According to PET-OMat-S (machine-learned potential), Mg₃AuAl₃Si₂ (space group P-62m, no. 189) has a lowest optical phonon at the zone centre (negative if imaginary) of 118.5 cm⁻¹.
At the r2SCAN+D3(BJ) level, SrSn (space group Cmcm, no. 63) shows a volume of 34.3 Å³/atom. Experimentally, it has a volume of 33.92 Å³/atom (diffraction).
At the GGA-PBEsol level, Sc2TiRh3 (space group P4/mmm) shows a lowest optical phonon at the zone centre (negative if imaginary) of 88.98 cm⁻¹, a resistivity from phonons at 300 K (in the basal plane) of 29.48 μΩ cm, a resistivity from phonons at 300 K (along c) of 18.69 μΩ cm, an electron-phonon coupling constant λ of 0.514 and an electrons' mean free path at 300 K of 5.685 nm.
At the CHGNet 0.3.0 (machine-learned potential) level, MAX-phase niobium gallium carbide shows a volume of 14.7 Å³/atom.
At the HSE level, Ga₅BAs₆ (space group Pmm2, no. 25) shows a computed smallest direct gap of 1.403 eV.
At the HSE level, NiAs-type PtSn (space group P63/mmc) shows a volume of 20.2 Å³/atom. Measurements on it find a volume of 19.81 Å³/atom (diffraction).
According to PET-OMat-S (machine-learned potential), Ba₃SrI₄Br₄ (space group Pm, no. 6) has a bulk modulus of 25 GPa.
At the PET-OMat-S (machine-learned potential) level, Co₂WSi₃ (space group P-4m2, no. 115) (remark: without LO-TO splitting) shows a top optical phonon of 386 cm-1.
According to HSE, Fr₂Ag₃Cl₅ (space group C2/m, no. 12) has a lowest optical phonon at the zone centre (negative if imaginary) of -46.90 cm⁻¹.
According to HSE, LiSnN (space group P63mc) has a computed band gap of 1.41 eV.
According to PBEsol+DMFT, La₂CrMoO₈ (space group C2, no. 5) has a largest lasting moment of a d shell in the paramagnet of 1.840 μB and a largest instantaneous moment of a d shell of 2.236 μB.
According to GGA-PBEsol, RbScIn₂Cl₆ (space group R3, no. 146) has a hole mass (harmonic mean over directions) of 1.953 m_e, a shear modulus (Hill average) of 2.52 GPa, a Young's modulus (Hill average) of 7.17 GPa, an elastic constant C11 of 25.34 GPa and an elastic constant C12 of 22.01 GPa.